{"compound": "Sc2NpSe6", "space_group": "Cmcm", "method": "r2SCAN", "volume [Å³ per atom]": 23}
{"compound": "YPaPt2", "space_group": "Amm2", "method": "r2SCAN", "volume [Å³ per atom]": 22}
{"compound": "BaFeO2", "space_group": "P4/mmm", "method": "r2SCAN+U", "volume [Å³ per atom]": 16}
{"compound": "NdFe2SiC", "space_group": "Cmcm", "method": "PBE", "volume [Å³ per atom]": 14}
{"compound": "K2MnCl5", "space_group": "I4mm", "method": "r2SCAN+U", "volume [Å³ per atom]": 29}
{"compound": "Na2AgNbO2", "space_group": "P-6m2", "method": "r2SCAN", "volume [Å³ per atom]": 14}
{"compound": "NaAgHg2F6", "space_group": "R3", "method": "r2SCAN+rVV10", "volume [Å³ per atom]": 14}
{"compound": "Ba2CoSbO6", "space_group": "P4mm", "method": "r2SCAN", "volume [Å³ per atom]": 13}
{"compound": "ZrTi2S6", "space_group": "C2/m", "method": "r2SCAN+rVV10", "volume [Å³ per atom]": 20}
{"compound": "silver sulfide (Ag2S)", "space_group": "Cmcm", "method": "HSEsol", "volume [Å³ per atom]": 20, "experiment": "Ag2S (P21/c): volume = 18.90 Å³/atom (diffraction)"}
{"compound": "CaPd3O4", "space_group": "Pm-3n", "method": "r2SCAN", "volume [Å³ per atom]": 12, "experiment": "volume = 11.86 Å³/atom (diffraction)"}
{"compound": "Mg3TeO6", "space_group": "R3", "method": "PBE", "volume [Å³ per atom]": 11}